Calculated properties

formula, symmetry, case, functional, remark, volume per atom [A^3/atom], lab value
Zr2Hf, #191, (0001) plane strained biaxially by -1%, TM, -, 21.9, -
Co3Si, #221, (111) plane strained biaxially by +0.75%, hybrid DFT (HSE06), -, 11.7, -
FeRuSc2, #123, -, DFT (r2SCAN), doubtful, 16.7, -
ordered In0.5Al0.5P, #115, (100) plane strained biaxially by -3%, DFT (r2SCAN), -, 22.1, -
Zn2Au2Pd, #166, (0001) plane strained biaxially by -0.5%, DFT-PBEsol, -, 15.0, -
MoMgSrCaO6, #216, -, DFT (LDA), -, 11.7, -
ordered Sn0.5Ge0.5, #216, (110) plane strained biaxially by -0.75%, DFT-PBEsol, -, 28.2, -
RhRbS2, #164, -, DFT (r2SCAN), -, 21.4, -
Zn3S2Te, #160, -, Stillinger-Weber (force field), -, 22.9, -
Al3Ag, #63, -, DFT (LDA), -, 16.0, -
Fe4CaSrGe4, #65, -, hybrid DFT (HSE06), -, 18.9, -
CdSe, #12, -, PET-OMAD-S (machine-learned potential), -, 22.3, CdSe (P63mc): volume 28.05 Å³/atom (diffraction)
GeGaSbSe, #156, -, r2SCAN+D3(BJ), -, 27.3, -
Ru3Ir, #194, -, DFT-PBEsol, -, 13.5, -
Zn2Cd2Mg2Te5Se, #5, -, DFT-PBEsol, -, 30.6, -
SnInAu, #131, -, DFT (LDA), -, 23.4, -
CsLuSSe, R3m, -, DFT-PBEsol, -, 28.5, -
TiW2SiC4, #156, (0001) plane strained biaxially by -1%, HISS, -, 11.8, -
AlCsS2, #15, +1.6% [010] uniaxial strain, DFT (r2SCAN), -, 31.6, -
SiSeS, P2/m, -, PET-OMat-S+D3(BJ) (machine-learned potential), -, 19.8, -
HfTi3Zn2, P-3m1, -, DFT (r2SCAN), doubtful, 17.1, -
V2B3, #63, +1% [100] uniaxial strain, DFT (r2SCAN), -, 8.3, unstrained V2B3 (Cmcm): volume 8.41 Å³/atom (diffraction)
V3CoIr2, C2/m, -, vdW-DF3-opt2, -, 13.0, -
Sn2SrBaN4, #82, -1% [110] uniaxial strain, r2SCAN+rVV10, -, 17.5, -